First-principles data

CoNiSi6V in I4mm | MACE-MPA-0 (machine-learned potential) | wavenumber of the lowest-lying optical phonon at the Brillouin zone centre (negative if imaginary) 137.1 1/cm
2H-CuAlO2 in P63/mmc | r²SCAN | calculated energy gap 2.27 eV
N4Sn3 in I-43d | PBE | volume 15.2 Å³ per atom
Ge7S3Se4 in R3m, R3m order with 29% unlike pairs | MACE-MPA-0 (machine-learned potential) | bulk modulus B0 38 GPa
Pt2TeSe3 in P2/m, +2% biaxial strain in the (001) plane, other dimensions held | r²SCAN+D3(BJ) | average nearest-neighbor distance 2.564 angstrom | shortest bond length from Pt to its first coordination sphere 2.526 angstrom | longest Pt–X distance (X = first-shell neighbor) 2.670 angstrom
AsIn5P4 in Imm2 | GFN1-xTB (tight binding) | volume 26.9 Å³ per atom
GaIn2 in Fmmm, chemically ordered, Fmm2 | SevenNet-0 (machine-learned potential) | energy relative to the Fmmm ordering 0.001 meV atom⁻¹
AlBN2 in P-6m2, 1 GPa | GW (G0W0 from LDA) | calculated lowest direct bandgap 3.674 eV
Pd2Si in I4/mmm | LDA | wavenumber of the lowest-lying optical phonon at the Brillouin zone centre (negative if imaginary) 168.5 1/cm
B6Fe4Ir4La3 in Fmm2 | r²SCAN | near-Fermi-level density of states (DOS, window half-width ≈ 0.4 eV) 0.365 states/eV per atom | spin polarization ratio near the Fermi energy -0.16 % | largest local magnetic moment (spin contribution) 1.921 μB
CdHg4S5 in I-4m2, +3% uniaxial deformation along [110] | PBE | calculated energy gap 0.00 eV
Cu2HfO6W in R-3 | PET-MAD-S 1.6 (machine-learned potential) | wavenumber of the lowest-lying optical phonon at the Brillouin zone centre (negative if imaginary) 87.43 1/cm
MgO3Zn2 in P3m1 | r²SCAN | Voigt–Reuss–Hill shear modulus 44.33 GPa | Young's modulus E in the Hill approximation 120.4 GPa | C11 223.0 GPa | C12 110.8 GPa | C13 91.45 GPa
O3SrTi in Amm2, +1.6% uniaxial deformation along [100] | r²SCAN | volume 12.0 Å³ per atom [experiment: unstrained O3SrTi (Pm-3m): volume 11.91 Å³/atom (diffraction)]
Al5CuNi2Ru2 in P2/m, -1.2% uniaxial deformation along [001] | PBEsol (remark: doubtful) | tension-positive uniaxial stress -2.465 GPa
AlGaHfMoO8 in Cm, biaxially strained by +2.4% in the (010) plane, cell otherwise fixed | vdW-DF-C09 | strain energy 16.01 meV atom⁻¹ | half-trace of the in-plane stress tensor (compression negative) 8.033 GPa
MnFe5Co in Cm | PBE | magnetization M 2.13 μB per atom
beta-Mn2O7V2 in C2/m, +2.4% uniaxial deformation along [010] | PBE | a 6.355 angstrom | length of lattice vector b 8.989 angstrom | cell length c 5.024 angstrom | density 3.832 g/cc | average nearest-neighbor distance 1.818 angstrom | shortest bond length from V to its first coordination sphere 1.747 angstrom [experiment: Mn2O7V2 (beta, monoclinic, C2/m): a = 6.713, b = 8.725, c = 4.969 Å (diffraction, on the paper's own axes); unstrained Mn2O7V2 (thortveitite type, C2/m): density 3.79 g/cm³ (pycnometry)]
AlAs4GaIn2 in Pm | PBE | density 4.907 g/cc | average nearest-neighbor distance 2.529 angstrom | a 6.899 angstrom | length of lattice vector b 4.203 angstrom | cell length c 7.306 angstrom | interaxial angle β in the conventional cell 90.09 °
AsSc in Fm-3m, in the ScS lattice | SCAN | near-Fermi-level density of states (DOS, window half-width ≈ 0.2 eV) 0.112 states/eV per atom
rutile-type O2Si, sheared by +3.6% between the [001] and [100] axes | non-SCC DFTB (tight binding) | strain energy 8.519 meV atom⁻¹ | σ_shear 10.12 GPa
C7Si6Sn in R3m, sheared by +4.5% between the [0001] and [1-100] axes | CHGNet 0.3.0 (machine-learned potential) | strain energy 4.219 meV atom⁻¹ | σ_shear 2.605 GPa
CCrTi in P3m1 | optB88-vdW | volume 11.2 Å³ per atom
HfNPPb, sheet, -1.5% in-plane biaxial strain | LDA | near-Fermi-level density of states (DOS, window half-width ≈ 0.2 eV) 0.483 states/eV per atom
trigonal Se in P3221, at 2 GPa | HSE06@PBE | calculated lowest direct bandgap 1.230 eV [experiment: Se (P3221) at ambient pressure: smallest direct gap 1.95 eV (at an unstated temperature)]
MoS2Se2W in P-6m2 | PBE+D3(BJ) | volume 18.5 Å³ per atom
hexagonal BaO3Ti, +1% uniaxial deformation along [0001] | PBE | volume 13.5 Å³ per atom [experiment: unstrained BaO3Ti (P63/mmc): volume 13.21 Å³/atom (296 K, diffraction)]
Al2GaInN4 in I-42m | HSE06@PBE | calculated energy gap 2.93 eV
AlHf2Ni2 in P4/mbm, +1.6% equibiaxial strain in (001) | PBE | a 7.095 angstrom | cell length c 3.241 angstrom | density 10.21 g/cc | average nearest-neighbor distance 2.619 angstrom | shortest bond length from Hf to its first coordination sphere 2.602 angstrom | longest Hf–X distance (X = first-shell neighbor) 2.676 angstrom
Pb2SSe in P3m1 | r²SCAN | volume 29.1 Å³ per atom
Al2Ga3Sb5 in R3m | MACE-MPA-0 (machine-learned potential) | volume 29.8 Å³ per atom
Li3Ge in Fm-3m | PBE (remark: without LO-TO splitting) | ω_max(Γ) 385 1/cm